DFT results

Within hybrid DFT (HSE06), tetragonal CaAgAs in I4/mmm is found to have an average volume per atom of 22 Å3/atom. Experiment gives CaAgAs (P-62m) a volume of 21.32 Å³/atom (diffraction).

Within PET-OMat-S (machine-learned potential), cubic MgScCo4 in F-43m is found to have a ΔHf of -0.2 eV/atom.

Within DFT (r2SCAN), monoclinic Ta3Nb3As3Sb2P in C2 (-1.5% (001) biaxial strain) is found to have an a of 4.918 angstrom, a b-axis lattice constant of 11.71 angstrom, a c of 7.885 angstrom, a ρ_calc of 10.14 g/cm³, an avg. NN distance rNN of 2.592 angstrom and a smallest first-neighbour distance of niobium of 2.589 angstrom.

trigonal Ti2SnPtS8 in P3m1 was studied in r2SCAN+rVV10, where its ΔHf equals -1.1 eV/atom.

orthorhombic Na4Ag2Br5Cl in Cmmm was studied in r2SCAN+D3(BJ)-ATM, where its direction-averaged optical dielectric constant equals 3.349 and its mean long-wavelength refractive index equals 1.830.

Within TASK, orthorhombic Cs2KRbAu4Se4 in Imm2 (under uniaxial strain of -1% in the [100] direction) is found to have a calculated energy gap of 3.1 eV.

Within evGW0@PBEsol, Ga5Sc3N8 in P3m1 is found to have a calculated energy gap of 3.4 eV.

VCrIr3Mn3 in P-6m2 (+1% uniaxial strain along [11-20]) was studied in DFT (r2SCAN), where its average volume per atom equals 12 Å3/atom.

tetragonal BaAg2O2 in I41/amd was studied in DFT (PBEsol) (remark: without LO-TO splitting), where its highest Γ-point phonon frequency equals 526 1/cm.

Within BLYP, orthorhombic Ir2AuZn4 in Cmmm (remark: doubtful: it includes the strain energy of another functional's geometry) is found to have a ΔHf of -0.2 eV/atom.

Within PET-OMat-S (machine-learned potential), tetragonal BaCu2O4 in I41/a is found to have a lowest zone-center optical phonon frequency (negative if imaginary) of 101.6 1/cm, a lattice thermal conductivity (κxx + κyy + κzz)/3 at 300 K of 6.247 W/(m K), a κL perpendicular to c at 300 K of 6.457 W/(m K), a κL along the c axis at 300 K of 5.827 W/(m K) and a κl,avg (300 K, no isotope scattering) of 6.278 W/(m K).

orthorhombic HgZn3SeTe3 in Pmm2 was studied in PET-OMat-S (machine-learned potential), where its average volume per atom equals 30 Å3/atom.

low-cristobalite AlPO4 in C2221 was studied in DD-r2SCANH, where its calculated lowest direct bandgap equals 10.47 eV.

Within DFT (r2SCAN), tetragonal SrAcGaO4 in I4mm (remark: without LO-TO splitting) is found to have a highest Γ-point phonon frequency of 616 1/cm.

tetragonal CuAl3As2Te2 in P-4m2 was studied in hybrid DFT (HSE06), where its lowest zone-center optical phonon frequency (negative if imaginary) equals 52.74 1/cm.

ZrCr5Ga2 in P-4m2 was studied in SOGGA11, where its near-Fermi-level density of states (DOS, window half-width ≈ 0.2 eV) equals 0.958 states/eV per atom.

hexagonal WCu3 in P63/mmc (lattice fixed to that of WIr3) was studied in DFT (LDA), where its near-Fermi-level density of states (DOS, window half-width ≈ 0.2 eV) equals 0.832 states/eV per atom.

tetragonal CdZn3Se4 in P-4m2 was studied in hybrid DFT (HSE06), where its lowest zone-center optical phonon frequency (negative if imaginary) equals 47.39 1/cm.

tetragonal NaZnBN2 in I-4m2 was studied in DFT (r2SCAN), where its a equals 3.960 angstrom, its c equals 9.005 angstrom, its ρ_calc equals 2.992 g/cm³, its avg. NN distance rNN equals 1.675 angstrom and its average distance from Zn to its 4 nearest neighbors equals 2.180 angstrom.

Within DFT (r2SCAN), tetragonal GaAsS4 in I-4 (P = 4.5 GPa) is found to have an average volume per atom of 21 Å3/atom.

Within DFT (r2SCAN), rhombohedral Ba2OsBiO6 in R-3 (uniaxial strain ∥ [1-100]: +1.5%, transverse dimensions constant) (remark: not the ground state) is found to have a largest local magnetic moment (spin contribution) of 1.635 μB, an energy relative to the unstrained structure of 2.076 meV per atom and an axial stress under uniaxial loading (tensile positive) of 2.943 GPa.

Within GAM, tetragonal RuPt in P4/mmm is found to have an average volume per atom of 15 Å3/atom.

Within DFT (r2SCAN), monoclinic Sn2TaNbO7 in Cm is found to have a lowest zone-center optical phonon frequency (negative if imaginary) of 52.36 1/cm, a direction-averaged optical dielectric constant of 5.674 and a mean long-wavelength refractive index of 2.382.

Within DFT (PBEsol), tetragonal Fe4Ir in I4/m (under uniaxial strain of +2% in the [110] direction) is found to have an average volume per atom of 12 Å3/atom.